[PBE] ilmenite-type MnNiO3 (R-3), (0001) surface, 13.7 Å film (remark: not the ground state; doubtful): maximum atom-resolved spin moment = 2.553 μ_B
[r2SCAN] MnSbSe₂I (C2/m, No. 12): maximum atom-resolved spin moment = 4.450 μ_B
[PBEsol+D3(BJ)] In4PAs2Sb (Pmm2), neutral Sb vacancy, 32-atom cell: maximum atom-resolved spin moment = 0.048 μ_B
[HSE06] H₄FeMnO₄ (P2/m, No. 10), isolated sheet, 2-layer stack (remark: not the ground state): maximum atom-resolved spin moment = 4.308 μ_B
[r²SCAN+rVV10] Cr₃LiO₈ (Pnnm, No. 58) (remark: not the ground state): maximum atom-resolved spin moment = 2.299 μ_B
[r2SCAN] caesium nickel chloride (CsNiCl₃) (P6₃/mmc, No. 194), (112̄0) facet, 14.2 Å thick film: maximum atom-resolved spin moment = 1.582 μ_B
[HSE06] TaTiO₄ (I4₁md, No. 109): maximum atom-resolved spin moment = 0.672 μ_B
[LAK] Heusler FeCo₂Si: maximum atom-resolved spin moment = 3.134 μ_B; vs experimental value: ordered moment = 2.6 μB (L2_1 full Heusler, for Fe, 300 K, XMCD at L2)
[PBE] beta-trisilicon tetranitride, neutral missing silicon atom (v_Si), 28 atoms per supercell (remark: doubtful): maximum atom-resolved spin moment = 0.621 μ_B
[AM05] Na2Mn2AsSb (P4mm): maximum atom-resolved spin moment = 3.435 μ_B
[PBE] VTiHf₂O₈ (Cm, No. 8): maximum atom-resolved spin moment = 0.943 μ_B
[PBE] manganese thiochromite (MnCr₂S₄) (I4₁/amd, No. 141) (remark: doubtful: the moment doesn't fit the electron count, so bands are partly filled on this k-mesh): maximum atom-resolved spin moment = 4.410 μ_B; vs experimental value: MnCr2S4 (Fd-3m): ordered moment = 4.7 μB (for Mn, at 4.2 K, by neutron diffraction)
[PBE0] HgCdAsI (R3m, No. 160), neutral missing mercury atom (v_Hg), 28 atoms per supercell: maximum atom-resolved spin moment = 0.535 μ_B
[WC] MnPtSeS3, sheet: maximum atom-resolved spin moment = 2.938 μ_B
[PBEsol] KI (Immm), S substituting for I, under -2.25% of biaxial strain in the (110) plane, 1 in 16 (remark: doubtful): maximum atom-resolved spin moment = 0.426 μ_B
[PBE] TiCoLi₂O₄ (C2/m, No. 12), (010) facet, 5.9 Å thick film (remark: doubtful): maximum atom-resolved spin moment = 2.415 μ_B